Simulation summary

Calculations on RuGe2 (Cmce) (-1% isotropic strain within the (001) plane) with BLYP yield a N(E) within ~0.4 eV of E_F of 0.692 states/eV per atom, an energy relative to the unstrained structure of 1.300 meV atom⁻¹ and a ⟨σ_∥⟩ (tension positive) of -1.082 GPa.

Calculations on Ni (FM state) with TPSS yield a N(E) within ~0.4 eV of E_F of 1.478 states/eV per atom, a spin polarization around the Fermi energy of -70.94 % and a largest single-site spin moment (m_max) of 0.674 μ_B. Measurements on Ni (Fm-3m) find an ordered moment of 0.6 μB (for Ni, reduced to saturation at 0 K).

Calculations on VLi2Se2 (I222) with DFT-r2SCAN yield a N(E) within ~0.4 eV of E_F of 0.206 states/eV per atom, a spin polarization around the Fermi energy of 75.10 % and a largest single-site spin moment (m_max) of 2.545 μ_B.

Calculations on Ti3NbO8 (C2/m) with DFT-PBEsol (remark: doubtful) yield a N(E) within ~0.4 eV of E_F of 0.352 states/eV per atom.

Calculations on Sn2CoFe (P6/mmm) ((0001) in-plane biaxial strain of +3.6%, no out-of-plane cell relaxation) with DFT-PBE yield a N(E) within ~0.4 eV of E_F of 0.873 states/eV per atom, a spin polarization around the Fermi energy of -10.34 %, a largest single-site spin moment (m_max) of 2.200 μ_B and a ⟨σ_∥⟩ (tension positive) of 8.336 GPa.

Calculations on CuGe2Zn3O6 (P4mm) (at 1.5 GPa) with MS2 (remark: doubtful) yield a N(E) within ~0.4 eV of E_F of 0.145 states/eV per atom.

Calculations on PbNbCSn (P3m1) with DFT-PBE yield a N(E) within ~0.4 eV of E_F of 0.521 states/eV per atom.

With DFT-PBEsol, we obtain for BiAg6SbO8 (P2) (using the Na6BiSbO8 cell parameters) (remark: doubtful) a N(E) within ~0.4 eV of E_F of 0.406 states/eV per atom.